DFT-r2SCAN gives MoSiP [C2/m] a volume of 15.0 Å³ per atom.
DFT-r2SCAN gives AgCd(NO2)3 [R3] a volume of 15.1 Å³ per atom.
r²SCAN+rVV10 predicts that bismuth phosphate [I41/a] has a volume of 11.6 Å³ per atom. Experimentally, BiPO4 (P21/m) has a volume of 13.44 Å³/atom (diffraction).
DFT-r2SCAN gives NbLuN2 [P63/mmc] a volume of 11.7 Å³ per atom.